Crystal & Space group & Case & Theory & Average volume per atom [A^3/atom] & observed \\
\hline
beta-Cu2HgI4 & I-42m & - & GFN1-xTB (tight binding) & 33 & volume = 32.45 Å³/atom (diffraction) \\
cubic ReO3 & Pm-3m & started as R-3c & DFT (r2SCAN) & 13 & volume = 13.02 Å³/atom (diffraction) \\
Ge2SiC & P-4m2 & -1% biaxial strain in the (001) plane & revPBE+D3(BJ) & 16 & - \\
cubic Ca2SbPO6 & Fm-3m, #225 & under an applied pressure of 12 GPa & MACE-MPA-0 (machine-learned potential) & 12 & - \\
Ga3AlN3P & P3m1 & - & PET-OMAD-S (machine-learned potential) & 13 & - \\
2H-Si0.5Ge0.5 & - & +1.2% axial strain in the [11-20] direction & PET-OMAD-S (machine-learned potential) & 21 & - \\
Hf3Ti2N5 & R-3m & +1% uniaxial strain along [0001] & PET-OMat-S (machine-learned potential) & 11 & - \\
monoclinic ordered MgSn0.5Si0.5N2 & C2, #5 & (001) in-plane biaxial strain of +3.6% & DFT (PBE) & 13 & - \\
tetragonal K2NaCl3 & I4/mmm, #139 & (001) in-plane biaxial strain of -3% & PET-MAD-S 1.6 (machine-learned potential) & 27 & - \\
SnS2 & Fd-3m & - & DFT (LDA) & 22 & - \\
ZrVC2 & P4/mmm & -1.5% biaxial strain in the (001) plane & DFT (PBE) & 11 & - \\
GaAlNAs & P3m1 & - & PET-OMat-S (machine-learned potential) & 17 & - \\
orthorhombic TaSi4C5 & Imm2, #44 & - & GFN1-xTB (tight binding) & 12 & - \\
rhombohedral InSc3O6 & R3, #146 & (0001) in-plane biaxial strain of -2% & PET-OMAD-S+D3(BJ) (machine-learned potential) & 11 & - \\
4H-ZnS & P6_3mc, #186 & (0001) in-plane biaxial strain of +0.5% & Stillinger-Weber (force field) & 20 & unstrained ZnS (4-layer polytype, P63mc): volume = 19.81 Å³/atom (diffraction) \\
full-Heusler Co2VSi & - & - & RPBE & 12 & - \\
orthorhombic PbHg2ZnTe4 & Pmm2, #25 & - & DFT (PBEsol) & 35 & - \\
rhombohedral Pb2Si3C3Sn2 & R3m, #160 & - & DFT (PBE) & 20 & - \\
trigonal AlBAs2 & P3m1, #156 & - & PET-OMat-S+D3(BJ) (machine-learned potential) & 18 & - \\
MnFe3 & P4/mmm & -1% biaxial strain in the (110) plane & RPBE & 11 & - \\
tetragonal PbBiGaTe4 & I-4m2, #119 & - & DFT (r2SCAN) & 35 & - \\
CSi3 & P-4m2 & at 6 GPa & GFN1-xTB (tight binding) & 15 & - \\
tetragonal B2NAs & P-4m2, #115 & - & DFT (PBEsol) & 9 & - \\
rhombohedral ordered ZnS0.5Te0.5 & R3m, #160 & - & DFT (LDA) & 22 & - \\
hexagonal Sm3CoGaS7 & P6_3, #173 & - & DFT (PBE) & 21 & - \\
tetragonal SrCdRuO4 & I4mm, #107 & - & DFT (PBEsol) & 13 & - \\
tetragonal ordered Zr0.5Ti0.5N & P4/mmm, #123 & - & DFT (PBEsol) & 11 & - \\
cubic Ag2VNbO6 & Fm-3m, #225 & - & DFT (r2SCAN) & 11 & - \\
tetragonal Ti2CoAl & P4/mmm, #123 & - & DFT (PBE) & 15 & - \\
cubic SrH2 & Fm-3m, #225 & - & PET-OMat-S (machine-learned potential) & 17 & SrH2 (Pnma): volume = 14.93 Å³/atom (293 K, diffraction) \\
rhombohedral GeC & R-3m, #166 & - & GFN1-xTB (tight binding) & 13 & - \\
triclinic Li2BiPF12 & P-1, #2 & - & DFT (PBE) & 13 & - \\